Calculated properties

PBE gives orthorhombic Ag2LiNa2F5 (Imm2) an average volume per atom of 13.5 Å³/atom.

PBEsol predicts that monoclinic Mo5ZrN6 (C2/m) ((010)-plane biaxial strain: +1%) has an average volume per atom of 10.3 Å³/atom.

LDA predicts that Pb2SnGe (P-4m2) (-2% uniaxial strain along [110]) has an average volume per atom of 32.0 Å³/atom.

r2SCAN gives hexagonal GaTi6BSb (P-6) (at 8 GPa) an average volume per atom of 15.1 Å³/atom.

PET-OMat-S (machine-learned potential) predicts that monoclinic Pd4ZrCaP4 (C2/m) has an average volume per atom of 16.2 Å³/atom.

PBE gives tetragonal Cd2SnSe3 (I4/mmm) an average volume per atom of 25.0 Å³/atom.

MS2 gives rhombohedral Al2Y2ScN5 (R3m) an average volume per atom of 14.2 Å³/atom.

r2SCAN gives trigonal Ga3PSb2 (P3m1) an average volume per atom of 25.9 Å³/atom.

PBEsol gives tetragonal ZrAl2PbO6 (P4/mmm) an average volume per atom of 10.1 Å³/atom.

PET-OMAD-S (machine-learned potential) predicts that tetragonal Tl5Cl4I (P4/mmm) has an average volume per atom of 32.1 Å³/atom.

PET-OMAD-S (machine-learned potential) predicts that monoclinic TaScPb2S6 (C2/m) has an average volume per atom of 22.2 Å³/atom.

PBE predicts that rhombohedral Fe2Cd3As3P7 (R3m) has an average volume per atom of 21.1 Å³/atom.

non-SCC DFTB (tight binding) gives beta-cristobalite SiO2 (I-42d) an average volume per atom of 14.1 Å³/atom. As measured, SiO2 (P3221) has a volume of 12.54 Å³/atom (diffraction).

MACE-MPA-0 (machine-learned potential) gives tetragonal TiHfO4 (P-4m2) (at 6 GPa) an average volume per atom of 10.3 Å³/atom.

vdW-DF2 gives orthorhombic GaIn2As3 (Imm2) an average volume per atom of 30.5 Å³/atom.

PBEsol gives orthorhombic CuAl (Cmmm) an average volume per atom of 13.4 Å³/atom. In the lab, CuAl (C2/m) shows a volume of 14.03 Å³/atom (diffraction).

PBEsol gives Ag2CuIn (P3m1) an average volume per atom of 17.2 Å³/atom.

BLYP gives rock-salt GeS (Fm-3m) an average volume per atom of 21.8 Å³/atom. As measured, GeS (Pnma) has a volume of 20.54 Å³/atom (diffraction).

SevenNet-l3i5 (machine-learned potential) predicts that tetragonal SnNbSr2O6 (P4/mmm) has an average volume per atom of 13.9 Å³/atom.

r²SCAN+D4 predicts that tetragonal CdO (P42/mnm) has an average volume per atom of 17.0 Å³/atom. Experimentally, CdO (Fm-3m) has a volume of 12.94 Å³/atom (diffraction).

SevenNet-l3i5 (machine-learned potential) predicts that rhombohedral Ge3Sn3N8 (R-3m) ((11-20)-plane biaxial strain: -2%) has an average volume per atom of 11.7 Å³/atom.

PBEsol predicts that hexagonal GaN ((0001)-plane biaxial strain: +1.5%) has an average volume per atom of 11.6 Å³/atom. In the lab, unstrained GaN (P63mc) shows a volume of 11.52 Å³/atom (diffraction).

r²SCAN+D3(BJ) predicts that hexagonal GaInSe2 (P-6m2) ((0001)-plane biaxial strain: -1.6%) has an average volume per atom of 26.4 Å³/atom.

MACE-MPA-0 (machine-learned potential) predicts that rhombohedral NbTaAg2O6 (R3) ((0001)-plane biaxial strain: -2%) has an average volume per atom of 12.4 Å³/atom.